{"formula": "trigonal Nb2W2SSe7", "sg": "P3m1", "xc": "GFN1-xTB (tight binding)", "volume [Å³ per atom]": 18}
{"formula": "rhombohedral MgZnO2", "sg": "R-3m", "case": "-3% uniaxial deformation along [0001]", "xc": "AM05", "volume [Å³ per atom]": 9}
{"formula": "monoclinic InGaAl2N4", "sg": "Pm", "case": "biaxially strained by -1.2% in the (010) plane", "xc": "GGA-PBEsol", "volume [Å³ per atom]": 12}
{"formula": "tetragonal BiSbO4", "sg": "P-4m2", "case": "P = 8 GPa", "xc": "MACE-MPA-0 (machine-learned potential)", "volume [Å³ per atom]": 12, "experiment": "BiSbO4 (C2/c) at ambient pressure: volume = 12.86 Å³/atom (293 K, diffraction)"}
{"formula": "CuAl3", "sg": "P63/mmc", "xc": "PET-OMAD-S (machine-learned potential)", "volume [Å³ per atom]": 16}
{"formula": "rhombohedral Co2Au3", "sg": "R-3m", "xc": "GGA-PBE", "volume [Å³ per atom]": 16}
{"formula": "B20 CoSi", "sg": "P213", "case": "+1.6% biaxial strain in the (111) plane", "xc": "GFN1-xTB (tight binding)", "volume [Å³ per atom]": 12}
{"formula": "orthorhombic GeSiO4", "sg": "Cmmm", "xc": "r²SCAN", "volume [Å³ per atom]": 9}
{"formula": "TiMo6Al", "sg": "Pm-3", "case": "+3% uniaxial strain along [111]", "xc": "EAM (force field)", "volume [Å³ per atom]": 17}
{"formula": "tetragonal Ba3Hf3Al2", "sg": "P-4m2", "xc": "GGA-PBEsol", "volume [Å³ per atom]": 28}
{"formula": "rhombohedral NbReS2Se2", "sg": "R3m", "xc": "PBE+D3(BJ)", "volume [Å³ per atom]": 19}
{"formula": "trigonal Ga8Se5S3", "sg": "P3m1", "case": "biaxially strained by -4.5% in the (0001) plane", "xc": "PBE+D3(BJ)", "volume [Å³ per atom]": 22}
{"formula": "ZrSi3C2Ge2", "sg": "P3m1", "xc": "GGA-PBEsol", "volume [Å³ per atom]": 15}
{"formula": "BiRuO3", "sg": "R3c", "xc": "GGA-PBEsol", "volume [Å³ per atom]": 12}
{"formula": "trigonal SiGe", "sg": "P3m1", "case": "+0.5% uniaxial deformation along [1-100]", "xc": "LDA", "volume [Å³ per atom]": 21}
{"formula": "Mo2SeTe3", "sg": "Imm2", "case": "-1% biaxial strain in the (010) plane", "xc": "rev-vdW-DF2", "volume [Å³ per atom]": 24}
{"formula": "stannite Cu2ZnGeS4", "sg": "I-42m", "xc": "CHGNet 0.3.0 (machine-learned potential)", "volume [Å³ per atom]": 19}
{"formula": "rocksalt HfN", "sg": "Fm-3m", "case": "biaxially strained by +1.5% in the (001) plane", "xc": "r²SCAN", "volume [Å³ per atom]": 12, "experiment": "unstrained HfN (Fm-3m): volume = 11.53 Å³/atom (diffraction)"}
{"formula": "Hf3ZrC3As", "sg": "Pmmm", "xc": "MACE-MPA-0 (machine-learned potential)", "volume [Å³ per atom]": 14}
{"formula": "monoclinic In3Ga5As8", "sg": "Pm", "xc": "GGA-PBEsol", "volume [Å³ per atom]": 25}
{"formula": "orthorhombic GaN", "sg": "Fmm2", "xc": "LDA", "remark": "doubtful: it relaxed to a cell whose proportions differ from the given one's by over 8%", "volume [Å³ per atom]": 12, "experiment": "GaN (P63mc): volume = 11.52 Å³/atom (diffraction)"}
{"formula": "trigonal ZrWSe3Te", "sg": "P3m1", "xc": "r2SCAN+rVV10", "volume [Å³ per atom]": 24}
{"formula": "tetragonal Na4MgAu", "sg": "I422", "case": "biaxially strained by +1.5% in the (110) plane", "xc": "GGA-PBEsol", "volume [Å³ per atom]": 28}
{"formula": "tetragonal LaBiAl2O6", "sg": "I-42m", "case": "-0.75% uniaxial deformation along [100]", "xc": "GGA-PBEsol", "volume [Å³ per atom]": 11}